Computed values

BP in P63/mmc, biaxial ε∥ = -0.75%, (0001) plane by rev-vdW-DF2 → electron effective mass 0.48 electron masses; vs observed: unstrained BP (zincblende, F-43m): electron mass = 0.67 m_e (300 K)
Mg2SrBa3Si4O14 in Cm, under uniaxial strain of +3% in the [010] direction, other dimensions fixed by DFT-HSE06 → calculated band gap 6.0 eV
Mn3Pt in Pm-3m by DFT-PBEsol (remark: not the ground state) → density of states within about 0.2 eV of the Fermi level 1.208 states/eV per atom, mean Fermi velocity 3.544 10⁵ m/s, spin polarisation near the Fermi level 15.45 %, largest spin moment on one atom 0.514 μB; vs observed: ordered moment = 3 μB (for Mn, give or take 0.3, at 77 K, by neutron diffraction, on a powder)
MoSrF6 in R-3 by DFT-PBEsol → formation energy -3.0 eV per atom
CrRaF6 in R-3m by DFT-r2SCAN → volume 15 Å³ per atom
AuAgCo4Y6 in I4/mmm by GAM (remark: doubtful) → volume 22 Å³ per atom
Cr9W4 in R-3m, biaxial ε∥ = -2.4%, (0001) plane by DFT-r2SCAN (remark: doubtful) → energy relative to the unstrained cell 26.28 meV/atom
CsRbTeSe in P3m1 by MS1 → electron effective mass 0.37 electron masses